{"compound": "cubic perovskite calcium titanate", "system": "+2% biaxial strain in the (001) plane", "method": "rigid-ion Morse (force field)", "elastic strain energy [meV atom⁻¹]": 8.258, "average in-plane stress (σ_xx + σ_yy)/2 (tensile > 0) [GPa]": 5.599}
{"compound": "hafnium oxide", "space_group": "Pbcn, No. 60", "observed": "HfO2 (phase not stated): static permittivity 25 (298 K)", "method": "PBEsol", "static ε_r": 21.8}
{"compound": "MgCu5S3Se3", "space_group": "P3m1, No. 156", "method": "PET-MAD-S 1.6 (machine-learned potential)", "lowest ω_opt(Γ) (< 0 if imaginary) [cm⁻¹]": 28.06}
{"compound": "BaAlSi", "space_group": "P-6m2, No. 187", "method": "PET-MAD-S 1.6 (machine-learned potential)", "bulk modulus B_0 [GPa]": 56}
{"compound": "TiTaRu4", "space_group": "F-43m, No. 216", "method": "MACE-MPA-0 (machine-learned potential)", "formation energy per atom [eV atom⁻¹]": -0.11}
{"compound": "Zn3SeTe2", "space_group": "I-4m2, No. 119", "method": "SevenNet-0 (machine-learned potential)", "lowest ω_opt(Γ) (< 0 if imaginary) [cm⁻¹]": 49.99}
{"compound": "cubic perovskite lead hafnate", "observed": "PbHfO3 (perovskite, Pbam): band gap 3.4 eV (optical measurement)", "method": "HSE06@PBE", "calculated bandgap energy [eV]": 3.53}
{"compound": "CdPbSTe", "space_group": "R3m, No. 160", "method": "HSE06", "calculated bandgap energy [eV]": 1.45}